Simulation summary

Compound  Space group  Case  Functional  Result  observed
V3RuCo2Si3  Imm2  -1.2% biaxial strain in the (001) plane  DFT (PBEsol)  calculated energy band gap 0.00 eV  -
SiO2  Cc  uniaxially strained by -3% along [100]  non-SCC DFTB (tight binding)  ΔE vs. the undeformed cell 1.876 meV/atom; axial stress under uniaxial loading (tensile positive) -1.528 GPa  -
WS3  P-421m  -  optB88-vdW  volume 31.2 Å3/atom  -
iron gallium arsenide Fe6GaAs  P-6m2  magnetic moments reversed on every other (0001) plane  DFT (PBEsol)  near-Fermi-level density of states (DOS, window half-width ≈ 0.2 eV) 1.080 states/eV per atom; largest on-site spin moment 1.935 Bohr magnetons  -
L10 NiFe  P4/mmm  -  DFT (r2SCAN)  near-Fermi-level density of states (DOS, window half-width ≈ 0.2 eV) 0.625 states/eV per atom; mean Fermi speed 4.896 10⁵ m/s; DOS spin polarization near E_F -52.89 %; largest on-site spin moment 2.931 Bohr magnetons  NiFe (alloy, Fm-3m): ordered moment = 2.6 μB (for Fe, neutron diffuse scattering)
hafnium niobium oxide Hf3NbO8  Pmm2  -  SevenNet-0 (machine-learned potential)  lowest zone-center optical phonon frequency (negative if imaginary) 66.43 1/cm  -
indium gallium aluminum arsenide In2Ga3AlAs6  Cm  biaxially strained by +1.5% in the (001) plane  DFT (r2SCAN)  volume 25.1 Å3/atom  -
Hf2S3Se  -  isolated sheet, uniaxial strain ε_yy = +1.5%, y in-plane and ⊥ shortest lattice vector  HSE06@PBE  E_vac − E_CBM 4.69 eV  -